Calculated properties

- SrS, (110) film, ~8 Å thick: HSE06@PBE computed energy band gap 3.2 eV
- α-GeTe, (11-20) facet, t_film = 12.5 Å: DFT-PBEsol CBM depth below vacuum 4.1 eV [measured: GeTe (R3m): electron affinity 4.2 eV (2e+20 carriers per cm³, from Al-Al2O3-GeTe junction, tunnelling)]
- L12 NiPt3 (space group Pm-3m): MEAM (force field) average volume per atom 14 Å^3/atom
- full-Heusler TaRu2Al, (110) facet, t_film = 8.7 Å: DFT-PBEsol mean NN distance 2.573 Å, separation of the film's two opposite outermost atomic planes 6.723 Å, separation of the closest pair of atoms 2.532 Å
- Ga3Al2As2Sb3 (space group Cm), neutral Ga vacancy (VGa) (next to 1 As and 3 Sb), 30-atom supercell, elemental reference states: PBE+D3(BJ) (remark: doubtful: it includes the strain energy of another functional's geometry) defect formation enthalpy ΔH_f 1.9 eV
- BaSrTe4O12 (space group Amm2): DFT-r2SCAN average ε_∞ 4.131, direction-averaged n(0) 2.033
- TaWCo6 (space group P4/mmm), Fe substituting for W, 1 in 4: DFT-r2SCAN substitution energy -0.6 eV
- Ga4TeSe3 (space group Cm): r2SCAN+D3(BJ) formation energy from the elements -0.6 eV per atom
- Bi13O20 (space group I23), neutral O vacancy (3-fold site), 33-atom cell: DFT-r2SCAN (remark: doubtful: the average over energy may be far from the value at the Fermi level itself, and can even change the other way) N(E) within ~0.4 eV of E_F 0.084 states/eV per atom
- Zr2Ti3N5 (space group C2/m): DFT-PBE N(E) within ~0.4 eV of E_F 0.415 states/eV per atom
- ZrSn3Te8 (space group R-3m): DFT-r2SCAN N(E) within ~0.4 eV of E_F 0.532 states/eV per atom
- FeSb (space group P63/mmc), (10-10) surface, 3.4 Å film: DFT-PBEsol mean NN distance 2.518 Å, separation of the film's two opposite outermost atomic planes 2.130 Å, separation of the closest pair of atoms 2.474 Å
- K2AgNbS4 (space group Fddd): DFT-r2SCAN crystallographic density D_x 3.027 g cm⁻³, mean NN distance 2.590 Å, lattice constant a 5.917 Å, lattice constant b 13.29 Å, unit-cell edge length c 22.72 Å, mean separation ⟨d⟩ between niobium and its 4 closest neighbors 2.292 Å [measured: a = 5.913, b = 13.201, c = 22.645 Å (diffraction, on the paper's own axes)]
- monoclinic HfO2, (001) facet, t_film = 7.8 Å: DFT-PBEsol (remark: doubtful: the cells may differ in a second way, such as a distortion that only some of them made, so their differences needn't come from the stated change) CBM depth below vacuum 2.9 eV [measured: HfO2 (phase not stated): electron affinity 2.5 eV]
- WTiSe4 (space group P-6m2), neutral Se vacancy (VSe) (next to 3 Ti), simulation box of 24 atoms: DFT-PBE N(E) within ~0.4 eV of E_F 0.288 states/eV per atom
- TiGeSi (space group C2/c): RPBE N(E) within ~0.2 eV of E_F 0.375 states/eV per atom
- MgMnO2 (space group C2/m), Cr-on-Mn substitution (CrMn), substitution level 1/8: DFT-HSE06 (remark: doubtful) computed largest gap near E_F 1.654 eV
- AlIn3AsSb3 (space group R3m): PET-OMat-S (machine-learned potential) polycrystalline longitudinal sound velocity 3.737 km/s, transverse sound velocity v_t of the polycrystalline aggregate 2.068 km/s, Debye temperature Θ_D from the average sound velocity 213.8 K
- Ti2Sn3Se10 (space group C2/m): r2SCAN+rVV10 (remark: doubtful: it includes the strain energy of another functional's geometry) formation energy from the elements -0.7 eV per atom
- Pb2ZrTiO6 (space group Pm): HSEsol computed largest gap near E_F 3.571 eV, computed HOMO-LUMO energy gap ΔE_HL 3.571 eV
- In3Al2P5 (space group R3m), (11-20) surface, 8.1 Å film: DFT-PBEsol CBM depth below vacuum 4.1 eV
- NaYF4 (space group R-3m), (11-20) facet, t_film = 7.9 Å: PBE0@PBE computed E_g^dir 9.047 eV
- Hf2ZrScSi2Ge2 (space group Pm): DFT-r2SCAN computed energy band gap 0.0 eV
- CoRhAl2 (space group P4/mmm), (110) surface, 8.3 Å film: optB88-vdW computed energy band gap 0.0 eV
- Hf2Ti2NbN5 (space group R3m), W substituting for Nb, 1 in 4: DFT-PBEsol substitution energy 2.2 eV
- Ta10NbV (space group C2/m): PET-OMAD-S (machine-learned potential) formation energy from the elements 0.0 eV per atom
- In3PAs2 (space group C222_1), (110) facet, t_film = 5.7 Å: TPSS (remark: doubtful: it includes the strain energy of another functional's geometry) surface energy σ 0.5 J/m²
- InGaS2 (space group P3m1), sheet, 4 layers: DFT (LDA) (remark: doubtful) E_vac − E_VBM 6.4 eV
- RuNiSi4 (space group P4/mmm): MACE-MPA-0 (machine-learned potential) (remark: doubtful: it relaxed to a cell whose proportions differ from the given one's by over 8%) formation energy from the elements -0.4 eV per atom
- BiSb3Se2Te4 (space group Cm), sheet, 1 layer thick: DFT-HSE06 CBM depth below vacuum 4.2 eV
- SnO2 (space group P3221), (0001) surface, 10.4 Å film: DFT-PBEsol E_vac − E_VBM 7.3 eV [measured: SnO2 (rutile, P42/mnm): ionisation energy 8.5 eV]
- Al2MnCu (space group P4/mmm), (110) surface, 5.9 Å film: DFT-PBEsol mean NN distance 2.535 Å, separation of the film's two opposite outermost atomic planes 4.119 Å, separation of the closest pair of atoms 2.529 Å